InCuGa2O4 (P-6m2)
functional: r2SCAN
volume: 11.8 Å³ per atom

B2 N3 Sc1 (Amm2)
functional: rev-vdW-DF2
volume: 9.4 Å³ per atom

C2 Re5 Sc1 Sn2 (I4/mmm)
functional: PBE
volume: 14.9 Å³ per atom

Bi2 Ge1 Te4 (R-3m)
functional: LDA
volume: 31.0 Å³ per atom
observed: volume = 29.61 Å³/atom (diffraction)

La1 Ni2 Si2 (I4/mmm)
functional: PET-OMat-S (machine-learned potential)
volume: 16.3 Å³ per atom

InB2N2Sb (P3m1), at 6 GPa
functional: r2SCAN+rVV10
volume: 11.5 Å³ per atom

ordered Sn0.125Si0.375Ge0.5 (R3m), (10-10) biaxial strain, ε = -3.6%
functional: r2SCAN+rVV10
volume: 21.8 Å³ per atom

B7 N6 P1 (I-4m2), (001) biaxial strain, ε = +0.75%
functional: PBEsol
volume: 6.6 Å³ per atom

GeTe (P63mc)
functional: LDA
volume: 31.2 Å³ per atom
observed: GeTe (Fm-3m): volume = 26.81 Å³/atom (diffraction)

Ag4In (Ccce)
functional: MACE-MPA-0 (machine-learned potential)
volume: 21.3 Å³ per atom

PdPtNi2Si4 (Pm), +3% uniaxial strain along [010]
functional: PET-OMat-S (machine-learned potential)
volume: 13.8 Å³ per atom

zinc-blende BN, -2.4% axial strain in the [110] direction
functional: PBE
volume: 5.8 Å³ per atom
observed: unstrained BN (F-43m): volume = 5.91 Å³/atom (diffraction)

ordered Cd0.5Hg0.5S (P-4m2)
functional: r2SCAN
volume: 25.8 Å³ per atom

B1 Ga1 P1 Sb1 (P3m1)
functional: LDA
volume: 18.6 Å³ per atom

S5 Se1 Sn3 (P3m1)
functional: PET-OMAD-S+D3(BJ) (machine-learned potential)
volume: 21.4 Å³ per atom

perovskite RbMnF3 (Pm-3m), (001) biaxial strain, ε = +2.4%
functional: r2SCAN
volume: 15.6 Å³ per atom